Calculated properties

According to DFT (r2SCAN), CoAsTe (P2$_{1}$3) has a volume per atom of 17.9 Å³ per atom.

At the DFT (r2SCAN) level, Sc$_{4}$Ga$_{2}$CN (P$\bar{3}$m1) shows a volume per atom of 16.4 Å³ per atom.

According to DFT (r2SCAN), CaScAu$_{4}$ (P4/mmm) has a volume per atom of 19.7 Å³ per atom.

According to r2SCAN+rVV10, Rb2PtCl6 (Fm-3m) has a volume per atom of 26.3 Å³ per atom. Experimentally, it has a volume of 26.82 Å³/atom (diffraction).

At the DFT (r2SCAN) level, Ba$_{4}$Bi$_{3}$F$_{17}$ (P1) shows a volume per atom of 15.8 Å³ per atom.

At the r2SCAN+rVV10 level, Rb3Ce2YS6 (C2/m) shows a volume per atom of 28.7 Å³ per atom.

According to r2SCAN+rVV10, C10H12Br6N4O (Fdd2) has a volume per atom of 13.7 Å³ per atom. In the lab, C10H12Br6N4O (Fdd2) shows a volume of 14.04 Å³/atom (293 K, diffraction).

According to r2SCAN+U, RaCo$_{2}$(PO$_{4}$)$_{2}$·H$_{2}$O (C2) has a volume per atom of 12.1 Å³ per atom.

According to DFT (r2SCAN), Ca$_{2}$IrGa$_{6}$ (C2/m) has a volume per atom of 18.6 Å³ per atom.

According to DFT (r2SCAN), Ca$_{2}$Pd$_{15}$Ag$_{2}$ (R$\bar{3}$m) has a volume per atom of 17.1 Å³ per atom.

At the r2SCAN+rVV10 level, CsSrCuBr4 (P21/m) shows a volume per atom of 32.0 Å³ per atom.

At the DFT (r2SCAN) level, Mg$_{3}$RhSn (Cmcm) shows a volume per atom of 19.5 Å³ per atom.